Crystal & Space group & Case & experimental value & Method & Remark & Result \\
\hline
Al$_2$NP (11$\bar{2}$0) surface & P3m1 & 5.2 Å film & - & r²SCAN+rVV10 & - & theoretical smallest direct gap 2.004 eV \\
TaNbVN$_3$ & R3 & bismuth-for-tantalum substitution (Bi$_{Ta}$), 1 in 4 & - & r2SCAN meta-GGA & - & density of states within about 0.4 eV of the Fermi level 0.158 states/eV per atom \\
buetschliite (K$_2$CaC$_2$O$_6$) & - & strontium-for-potassium substitution (Sr$_{K}$), 1 in 8 & - & DFT (PBE) & - & lattice constant a 5.434 Å; lattice constant c 18.89 Å; mean distance from the doped site to its 12 nearest neighbours 2.832 Å; change in volume per atom 1.884 % \\
marcasite-type OsP2 & Pnnm & (010) surface, 8.8 Å film & bulk OsP2 (Pnnm): band gap 1.13 eV (powder, 298 K, diffuse reflectance) & DFT (PBEsol) & doubtful: the gap is so narrow that the bands may be crossed or inverted & theoretical band gap 0.02 eV \\
ordered Zr$_{0.6}$Ti$_{0.4}$N (100) surface & C2/m & 7.1 Å film & - & SevenNet-0 (machine-learned potential) & - & surface energy 1.70 J/m2 \\
Cs2AgYF6 & Fm-3m & neutral Y vacancy, 40-atom cell & - & DFT-LDA & doubtful: the moment doesn't fit the electron count, so bands are partly filled on this k-mesh & net spin moment of the cell 2.729 μB; largest spin moment on one atom 0.458 μB \\
Ni2Ge & P63/mmc & - & - & PW91 & - & density of states within about 0.2 eV of the Fermi level 0.605 states/eV per atom \\
wurtzite InN (11$\bar{2}$0) surface & P6$_3$mc & 5.4 Å film & bulk InN (P63mc): band gap 0.67 eV & DFT (PBE) & - & theoretical band gap 0.37 eV \\
AlH3 & Pnnm & neutral Al vacancy (site 1 of 2), 48-atom cell & undoped AlH3 (R-3c): optical gap 3.72 eV (powder, UV-vis diffuse reflectance absorption edge) & HSE06@PBE & - & theoretical widest gap near the Fermi level 2.623 eV; theoretical gap between filled and empty levels 0.746 eV; net spin moment of the cell 0.999 μB; largest spin moment on one atom 0.113 μB \\
2H-TaS$_2$ & - & nanosheet, 3 layers & - & PBE+D3(BJ) & - & cleavage energy 0.55 J/m2 \\
Cu$_3$TaSe$_3$S & R3m & - & - & PET-OMat-S (machine-learned potential) & - & energy of mixing from Cu3TaS4 and Cu3TaSe4 in the P-43m structure -2.209 meV/atom \\
Nb$_3$CN$_2$ & Amm2 & vanadium-for-niobium substitution (next to 6 N), 6.67% V & - & DFT (PBE) & doubtful: the average over energy may be far from the value at the Fermi level itself, and can even change the other way & density of states within about 0.4 eV of the Fermi level 0.431 states/eV per atom \\
ordered Cd$_{0.25}$Zn$_{0.75}$O & P3m1 & neutral cadmium vacancy (V$_{Cd}$) (site 2 of 2), 48-atom cell & Cd0.25Zn0.75O (alloy, P63mc): band gap 2.46 eV (film, near-band-edge luminescence) & HSE03 & - & theoretical widest gap near the Fermi level 0.891 eV; theoretical gap between filled and empty levels 0.000 eV; largest spin moment on one atom 0.491 μB \\
InSb & Cmc2$_1$ & titanium-for-indium substitution (Ti$_{In}$), under +3.6% of biaxial strain in the (11-20) plane, 25% Ti & - & r2SCAN meta-GGA & - & net spin moment of the cell 1.041 μB; largest spin moment on one atom 1.060 μB \\
NbW$_2$MoS$_8$ & P3m1 & - & - & TPSS & doubtful & density of states within about 0.4 eV of the Fermi level 0.187 states/eV per atom \\
3C-SiC & F-43m & Ga substituting for Si, 1 in 27 & - & PET-OMat-S (machine-learned potential) & - & substitution energy 2.25 eV \\